MACE-MPA-0 (machine-learned potential) run on LaB2O4Cl in P-1, at 12 GPa finished: average volume per atom = 12.1 Å^3/atom; vs lab value: LaB2O4Cl (P-1) at ambient pressure: volume = 13.53 Å³/atom (diffraction)
DFT-PBEsol run on BAl3As4 in Amm2 finished: average volume per atom = 20.5 Å^3/atom
MACE-MPA-0 (machine-learned potential) run on ordered In0.5Ga0.5As0.5Sb0.5 in Pmm2 finished: incompressibility = 47 GPa
r²SCAN+rVV10 run on Sn3Ge7 in R3m, +2.25% biaxial strain in the (0001) plane, other dimensions held finished: DOS near E_F (about ±0.2 eV) = 0.101 states/eV per atom